First-principles data

Crystal; Symmetry; Case; Theory; Remark; Result; experiment
rhombohedral Sc2AsSe; R-3m; at the lattice parameters of Sc2AsS; GGA-PBEsol; -; "D(E) averaged from about 0.2 eV below to about 0.2 eV above EF 0.370 states/eV per atom; average band velocity magnitude at EF 6.375 10⁵ m/s; ħω_p (directional average) 5.185 eV; basal-plane Drude plasma energy ħω_p 5.273 eV; intraband plasma frequency ωp (E ∥ c) 5.006 eV; ρ0λ averaged over transport directions 13.28 10⁻¹⁶ Ω m²"; -
hexagonal CoB; P63/mmc; at the lattice parameters of IrB; MS2; doubtful; "D(E) averaged from about 0.2 eV below to about 0.2 eV above EF 0.381 states/eV per atom; average band velocity magnitude at EF 2.599 10⁵ m/s; maximum local spin moment 0.150 Bohr magnetons"; -
Ta3Ru; P4/mmm; -; LDA; -; "D(E) averaged from about 0.2 eV below to about 0.2 eV above EF 0.459 states/eV per atom; average band velocity magnitude at EF 5.417 10⁵ m/s"; -
MnPd2In; Fm-3m; +1.5% biaxial strain in the (001) plane; LAK; -; "D(E) averaged from about 0.2 eV below to about 0.2 eV above EF 0.407 states/eV per atom; average band velocity magnitude at EF 8.583 10⁵ m/s; spin polarization P close to the Fermi level -18.54 %; maximum local spin moment 4.193 Bohr magnetons"; unstrained MnPd2In (Fm-3m): ordered moment = 4.3 μB (powder, for Mn, neutron diffraction)